Formula & Space group & System & Theory & Cell volume per atom [Å³ per atom] & measured \\
\hline
monoclinic P$_2$SSeTh$_2$ & P2$_1$/m, No. 11 & pressure: 3 GPa & DFT (r2SCAN) & 21.9 & - \\
Mo6IrAu & Pm-3 & +1% biaxial strain in the (110) plane & DFT (PBE) & 16.0 & - \\
orthorhombic Ba$_2$O$_9$SrTi$_3$ & Cmmm, No. 65 & (001) in-plane biaxial strain of +1.5% & DFT (PBEsol) & 12.6 & - \\
trigonal Al$_3$AsP$_2$ & P3m1, No. 156 & - & DFT-LDA & 20.8 & - \\
brannerite-type O$_6$V$_2$Zn & - & - & DFT-LDA & 10.4 & O6V2Zn (C2): volume 11.07 Å³/atom (diffraction) \\
tetragonal AsCo$_2$Cu$_2$Sb & P4mm, No. 99 & - & PET-OMat-S (machine-learned potential) & 14.4 & - \\
cubic Fe$_2$Se$_4$Zn & Fd-3m, No. 227 & non-spin-polarized & DFT (PBE) & 18.8 & - \\
hexagonal Co$_6$Ga$_6$Mg & P6/mmm, No. 191 & - & SevenNet-l3i5 (machine-learned potential) & 13.3 & - \\
cubic O$_6$Sr$_2$TiZr & Fm-3m, No. 225 & -2% [001] uniaxial strain & rigid-ion Morse (force field) & 13.0 & - \\
trigonal Au$_6$Cs$_4$S$_5$ & P31m, No. 157 & -1% [11-20] uniaxial strain & PET-OMat-S+D3(BJ) (machine-learned potential) & 32.1 & unstrained Au6Cs4S5 (P31m): volume 32.04 Å³/atom (diffraction) \\
wurtzite GaSb & P6$_3$mc, No. 186 & - & SCAN & 28.6 & - \\
cubic AgO$_3$Ta & - & - & DFT (PBE) & 12.7 & AgO3Ta (R3c): volume 12.10 Å³/atom (diffraction) \\
Y3Al2BN6 & P3m1 & - & DFT (PBE) & 13.8 & - \\
tetragonal Co$_5$NiTi$_4$ & P4/mmm, No. 123 & - & DFT (PBEsol) & 12.1 & - \\
tetragonal Ba$_2$CaO$_6$W & I4/m, No. 87 & - & MACE-MPA-0 (machine-learned potential) & 15.5 & volume 14.76 Å³/atom (diffraction) \\
AgLaI4 & Pmc21 & - & PET-MAD-S 1.6 (machine-learned potential) & 39.6 & - \\